Computed values

We ran r²SCAN on BaIrGe₃ [No. 129] and found that its bulk elastic modulus is 82 GPa.

We ran DD-r2SCANH with spin-orbit coupling on HgPtS₂ [No. 14] and found that its calculated energy gap is 1.91 eV.

When Mg₃Cr₂F₁₂ [No. 113] is calculated with r²SCAN, the net spin moment is 0.00 μ_B/atom.

We ran r²SCAN on the (001) surface of MnAl2O5 [Cc] (remark: may be polar) and found that its specific surface energy is 1.80 J/m^2.

We ran HSE06 on hafnium germanate [No. 141] and found that its net spin moment is 0.00 μ_B/atom.

When the (211) surface of Ni30OsSi9 [I4/m] is calculated with RPBE, the RPBE ΔE_ads(*N) is -0.48 eV, the RPBE ΔE_ads(*O) is -0.07 eV and the ΔE_N* − ΔE_O* (RPBE) is -0.41 eV.

When Ba₆Os₂ON₆ [No. 148] is calculated with r²SCAN (remark: the magnetic order is undecided), the highest magnetic moment on any atom is 0.37 Bohr magnetons, the saturation magnetization is 0.07 T, the absolute DOS spin polarization at E_F is 100 % and the FM stabilisation energy against the most favourable competing order is 0.0 meV per magnetic atom.

When Sc4C2SBr [R-3m] is calculated with r²SCAN, the area-weighted mean surface energy from the Wulff construction is 0.73 J/m^2, the proportion of the equilibrium particle surface occupied by the dominant facet type is 49 %, the flatness of the minimum-surface-energy crystal shape is 2.5, the elongation of the equilibrium crystal shape is 1, the sphericity Ψ of the equilibrium particle shape is 0.75 and the energy of formation for a particle 5 nanometres in size is -1.270 eV per atom.

We ran r2SCAN+rVV10 on Zn₂NiRe₂TeO₁₄ [No. 163] and found that its ΔE_f is -1.48 eV per atom.

We ran r2SCAN+U on LiY7Ni7TiF40 [P1] and found that its bulk elastic modulus is 79 GPa.

When Bi₂OTeS [No. 129] is calculated with r2SCAN+D4, the mass density is 8.01 g/cc and the E_hull (compound itself excluded from the hull) is 86 meV per atom.

When Ga3AlO6 [P2/c] is calculated with HSE06, the calculated energy gap is 4.61 eV. In experiments on Al0.5Ga1.5O3 (alloy, monoclinic beta, C2/m), the band gap is 5.15 eV (film, XPS energy loss onset).

When Mn₂Si [No. 129] is calculated with r²SCAN, the net spin moment is 0.00 μ_B/atom.

When a (110)-oriented surface of Ta₃MoNi₂ [No. 42] (treated as non-magnetic) is calculated with r²SCAN, the electron work function is 4.36 eV.

We ran DD-r2SCANH with spin-orbit coupling on KGaH3 [P21/c] and found that its calculated energy gap is 5.77 eV.

When V2W4O17 [C2/m] is calculated with r²SCAN, the area-weighted mean surface energy from the Wulff construction is 0.39 J/m^2, the proportion of the equilibrium particle surface occupied by the dominant facet type is 42 %, the flatness of the minimum-surface-energy crystal shape is 1.66, the elongation of the equilibrium crystal shape is 1.03, the sphericity Ψ of the equilibrium particle shape is 0.82 and the energy of formation for a particle 5 nanometres in size is -2.235 eV per atom.

We ran HSE06 on YTiO₂N [No. 19] and found that its calculated energy gap is 2.96 eV.

We ran an optimally tuned hybrid (PBE-based) on ordered Ba₁.₅Sr₁.₅BeO₄ [No. 155] and found that its tuned short-range exact-exchange mixing parameter is 25.4 % and its ⟨r²⟩ − ⟨r⟩² of the Wannier function used for tuning is 1.57 Å².

When a (101̄)-oriented surface of SrRu₂O₄ [No. 11] is calculated with r²SCAN, the specific surface energy is 1.11 J/m^2.

When the (01-15) surface of Li3Ti3Ta5Ir8Si8 [R3m] is calculated with r²SCAN (remark: may be polar), the specific surface energy is 2.37 J/m^2.

When a neutral vacant O site (Va_O) in aluminium vanadate [No. 63] is calculated with r2SCAN+rVV10, the vacancy-induced Δμ_tot is 2 Bohr magnetons.

When Y₂CuPO₂ [No. 194] is calculated with r²SCAN, the ΔE_f is -2.59 eV per atom.

We ran GGA-PBEsol on the (151) surface of C49 TiSi2 [Cmcm] and found that its electron work function is 4.36 eV. As measured, TiSi2 (Fddd) has a work function of 4 eV.

When magnesium dodecaboride [No. 225] is calculated with r2SCAN+rVV10, the rigidity modulus is 178 GPa and the Young's modulus is 416 GPa.

We ran HSE06 on vanadium dioxyfluoride [No. 14] and found that its calculated direct band gap is 3.27 eV.

When LaAuSe [No. 194] is calculated with r2SCAN+rVV10, the mass density is 9.36 g/cc, the E_hull (compound itself excluded from the hull) is 162 meV per atom, the cohesive energy is 5.03 eV per atom and the N(E_F) is 0.14 per eV per atom.

When ZnBeS₂ [No. 33] (start: r²SCAN) is calculated with GW (G₀W₀@r2SCAN), the calculated energy gap is 5.25 eV.

We ran r2SCAN+rVV10 on the (101) surface of Rh5Bi8 [C2/m] and found that its electron work function is 4.26 eV.

When Bi₇Cu₈Au(P₂Se₆)₈ [No. 5] is calculated with HSE06+D3, the mass density is 5.76 g/cc.

We ran r2SCANh on K2CuV2O8 [P21] and found that its ΔE_f is -1.94 eV per atom.

When nickel metavanadate [No. 10] is calculated with r2SCAN+U, the average volume per atom is 11.9 Å^3/atom. In experiments on NiV2O6 (P-1), the volume is 10.88 Å³/atom (diffraction).

When the (0001) surface of RbDyO2 [P63/mmc] is calculated with HSE06, as a correction to r2SCAN (remark: 4f levels left out), the ionization energy of the lowest-energy surface (HSE06) is 2.17 eV and the electron affinity (EA) from the HSE06 hybrid functional is -3.11 eV.